Calculated properties

formula, space group, system, method, result, lab value
C15 V2Hf, -, -, DFT (PBEsol), cell length a 7.215 Å; calculated density 9.916 g cm⁻³; ⟨dNN⟩ 2.698 Å, "a = 7.398 Å (diffraction), density = 9.3 g/cm³ (Laves C15)"
MnCoPdNi, Pmm2, -, DFT (PBEsol), cell length a 2.635 Å; unit-cell parameter b 3.557 Å; lattice parameter c 5.200 Å; calculated density 9.506 g cm⁻³; ⟨dNN⟩ 2.460 Å; shortest Mn nearest-neighbour distance 2.411 Å, -
Mo3WSSe7, P3m1, -, PBE+D3(BJ), cell length a 3.259 Å; lattice parameter c 25.28 Å; calculated density 7.542 g cm⁻³; ⟨dNN⟩ 2.507 Å, -
tetragonal BiOI, P4/nmm, -, PBE+D3(BJ), cell length a 4.001 Å; lattice parameter c 9.119 Å; calculated density 8.005 g cm⁻³; ⟨dNN⟩ 2.692 Å, "a = 3.985, c = 9.129 Å (diffraction), density = 7.922 g/cm³"
Ta4C3Si, P63/mmc, -, DFT (r2SCAN), cell length a 3.183 Å; lattice parameter c 22.59 Å; calculated density 13.20 g cm⁻³; ⟨dNN⟩ 2.262 Å, -
tetragonal SrZrO3, I4/mcm, -3% uniaxial strain along [110], DFT (PBE), cell length a 5.737 Å; lattice parameter c 8.455 Å; calculated density 5.419 g cm⁻³; ⟨dNN⟩ 2.191 Å; shortest O nearest-neighbour distance 2.062 Å; maximum first-shell O–neighbour separation r_max 2.118 Å, "unstrained SrZrO3 (tetragonal perovskite, I4/mcm): density = 5.3 g/cm³ (1173 K, theoretical density); unstrained SrZrO3 (tetragonal, I4/mcm): a = 5.85, c = 8.295 Å (high-temperature form, above 900 C)"
Nb2ZrN3, Immm, -, DFT (r2SCAN), cell length a 3.152 Å; unit-cell parameter b 4.440 Å; lattice parameter c 9.626 Å; calculated density 7.866 g cm⁻³; ⟨dNN⟩ 2.205 Å; shortest Zr nearest-neighbour distance 2.208 Å, -
6H-SiC, P63mc, +1.5% biaxial strain in the (0001) plane, DFT (PBEsol), cell length a 3.127 Å; lattice parameter c 15.07 Å; calculated density 3.131 g cm⁻³; ⟨dNN⟩ 1.894 Å; shortest Si nearest-neighbour distance 1.892 Å; maximum first-shell Si–neighbour separation r_max 1.909 Å, "unstrained SiC (6H, P63mc): a = 3.081, c = 15.092 Å; unstrained SiC (α (6H), P63mc): density = 3.2 g/cm³"